Within GAM, Zr2SSe2Te (space group Cm) (-1% uniaxial strain along [010]) is found to have an average DOS within approximately ±0.2 eV of the Fermi level of 0.112 states/eV per atom.

VTiRh₆ (space group P4/mmm) was studied in r²SCAN+SOC, where its heat of formation equals -0.55 eV per atom.

Within DFT (r2SCAN), Ni₆GeAs (space group P4/mmm) is found to have a basal-plane ρe-ph at 300 K of 28.70 μΩ-cm, a phonon resistivity ρph parallel to c at T = 300 K of 41.42 μΩ-cm, a λe-ph of 0.235 and a mean free path le of conduction electrons at 300 K of 5.710 nm.

Within DFT (LDA), CuBS2 (space group I-42d) is found to have a volume of 13.4 A^3/atom.

fluorite-type nickel disilicide ([110], [001] shear strain component = +6.75%) was studied in DFT (PBEsol) (remark: without LO-TO splitting), where its highest Γ-point phonon frequency equals 353 cm^-1.

LaAsO₃ (space group R3m) was studied in DFT (r2SCAN), where its calculated density equals 4.311 g cm⁻³, its mean nearest-neighbor separation equals 1.898 angstrom, its a equals 6.460 angstrom, its unit cell dimension c equals 8.369 angstrom and its mean distance between the lanthanum site and the 6 closest atoms equals 2.449 angstrom.

Within MACE-MPA-0 (machine-learned potential), TaRuSi (space group Cmcm) is found to have a volume of 15.0 A^3/atom.

Ba₂YS₃ (space group P-3m1) was studied in PET-OMat-S (machine-learned potential), where its bulk modulus K equals 53 GPa.

Within DFT (r2SCAN), KSr₂O₆I (space group R-3) (remark: without LO-TO splitting) is found to have a highest Γ-point phonon frequency of 714 cm^-1.

Within hybrid DFT (HSE06), ordered Mg₀.₇₅Zn₀.₂₅O (space group C2/m) is found to have a calculated Eg of 5.13 eV.

Within PET-OMat-S+D3(BJ) (machine-learned potential), Ge₂Sn₃S₄Se₆ (space group P3m1) is found to have a bulk modulus K of 35 GPa.

CsLaO2 (space group P63/mmc) was studied in RS-DDH, where its calculated Eg equals 4.91 eV.

Within DFT (PBEsol), La₂Al₂SeS₃ (space group Pm) is found to have a mh* (harmonic average over directions) of 0.716 mₑ, a VRH shear modulus G of 44.75 GPa, a VRH-averaged elastic modulus E of 110.1 GPa, a maximum zone-centre phonon frequency ω_max of the modelled cell of 373.6 cm^-1, a Poisson's ratio (Voigt–Reuss–Hill average) of 0.230 and a polycrystalline longitudinal sound velocity of 5.083 km s⁻¹.

In₂Ga₃NAs₄ (space group R3m) was studied in SG4 (remark: without LO-TO splitting), where its highest Γ-point phonon frequency equals 563 cm^-1.

Within hybrid DFT (HSE06), Ti₃S₂Te₄ (space group P3m1) (at a pressure of 2 GPa) is found to have a calculated Eg of 0.00 eV.

WVN₂ (space group P-6) was studied in DFT (PBEsol), where its calculated density equals 11.82 g cm⁻³, its mean nearest-neighbor separation equals 2.101 angstrom, its a equals 4.834 angstrom, its unit cell dimension c equals 5.473 angstrom and its mean distance between the tungsten site and the 6 closest atoms equals 2.128 angstrom.

RbKLiRhH₆ (space group P3m1) was studied in r²SCAN+D3(BJ)-ATM+SOC, where its heat of formation equals -0.49 eV per atom.

Within MACE-MPA-0 (machine-learned potential), Sc₂CaSnO₆ (space group R3) is found to have a lowest q = 0 optical phonon frequency ν_opt (minus sign if imaginary) of 164.4 cm^-1.

Within hybrid DFT (HSE06), orthorhombic nickel germanide (space group Pnma) (under biaxial strain of -1% in the (001) plane) is found to have a volume of 13.0 A^3/atom. Experiment gives unstrained NiGe (Pnma) a volume of 13.40 Å³/atom (diffraction).

LiNbO3-type lithium tantalate was studied in r²SCAN+D3(BJ), where its calculated minimum vertical band gap equals 4.381 eV. In the lab, it shows a smallest direct gap of 4.9 eV (298 K).

Within PET-MAD-S 1.6 (machine-learned potential), Ti₆Ga₂C (space group P4/mmm) is found to have a lowest q = 0 optical phonon frequency ν_opt (minus sign if imaginary) of 125.9 cm^-1.

SC16 gallium arsenide (+2% uniaxial strain parallel to [001]) was studied in DFT (PBEsol) (remark: without LO-TO splitting), where its highest Γ-point phonon frequency equals 245 cm^-1. Measurements on unstrained GaAs (F-43m) find a highest zone-centre phonon of 269.1 cm⁻¹ (polycrystal, 295 K, micro-Raman).

Within rVV10, AlS (space group P63/mmc) (on the lattice of GaS) is found to have a lowest q = 0 optical phonon frequency ν_opt (minus sign if imaginary) of 33.08 cm^-1.

Hf₄C₃O (space group Cmmm) was studied in r²SCAN+rVV10, where its volume equals 12.2 A^3/atom.